Calculated properties

Formula; Space group; Theory; Remark; Result; expt.
RbLaMgCl6; P-31c; r2SCAN+rVV10; -; "mh* (ab plane) 16 mₑ; hole mass parallel to the c-axis 9.6 mₑ"; -
TiOF; P41212; r2SCAN+U; -; magnetic moment 0.33 μB/atom; -
CaAg6In6; Immm; r²SCAN; -; "optical dielectric constant (real part, 633 nm) -19; optical dielectric constant (imaginary part, 633 nm) 23"; -
ordered Hf0.5Zr0.5NiCuAl; P-4m2; r²SCAN; -; "number of electrons in occupied 3d states per Cu atom 9.7; mean energy of the filled copper 3d states measured from the Fermi level -3.63 eV; number of electrons in occupied 3p states per Al atom 2.7; mean energy of the filled aluminum 3p states measured from the Fermi level -3.17 eV"; -
Na2Sr3NpO6; C2/m; r²SCAN; -; "electron effective mass mn* (density of states) 25 mₑ; Nc at room temperature 3.1e+21 per cm³; gap to the next-higher conduction band in the same spin channel 0.11 eV; valence-band density-of-states effective mass 29 mₑ; valence-band effective DOS at room temperature 3.9e+21 per cm³; splitting between the top valence band and the next same-spin band 0.00 eV"; -
CdMn2(P2O7)2; P-1; r2SCAN+U; -; "Néel point 12 K; T_MFA 16 K; Curie–Weiss θ 3.1 K; width of the magnon spectrum 3.0 meV; speed of the fastest magnons 0.77 km s⁻¹; slowest magnon speed 0.41 km s⁻¹"; -
CuSbS2; C2/c; r2SCAN+rVV10; -; mean atomic volume 25.6 Å3/atom; CuSbS2 (Pnma): volume 20.70 Å³/atom (diffraction)
TiCu4Sn; F-43m; r²SCAN; -; Fermi-level density of states g(EF) in the presence of SOC 0.37 per eV per atom; -
NiPd2I6; C2/m; r2SCAN+U+rVV10; -; "number of electrons in occupied 3d states per Ni atom 8.4; mean energy of the filled nickel 3d states measured from the Fermi level -4.11 eV; number of electrons in occupied 4d states per Pd atom 9.1; mean energy of the filled palladium 4d states measured from the Fermi level -2.73 eV; number of electrons in occupied 5p states per I atom 5.2; mean energy of the filled iodine 5p states measured from the Fermi level -2.93 eV"; -
CaTeO4; I41/a; r2SCAN shifted to the HSE06 gap; -; "direct absorption onset at α = 1 μm⁻¹ 4.16 eV; calculated E_onset − Eg 0.02 eV; direct absorption onset at α = 10 μm⁻¹ 4.69 eV; direct absorption coefficient at 589 nm 0.00 per μm; ideal solar conversion efficiency of a 0.5 micron thick PV cell without phonon-assisted absorption 0.0 %"; -
HfTi2AlN; Cmcm; r²SCAN; -; "number of electrons in occupied 2p states per N atom 4.1; mean energy of the filled nitrogen 2p states measured from the Fermi level -5.23 eV"; -
Ba3CuSb2O9; C2/m; r²SCAN; elastically unstable; second-order elastic constant C46 64.3 GPa; -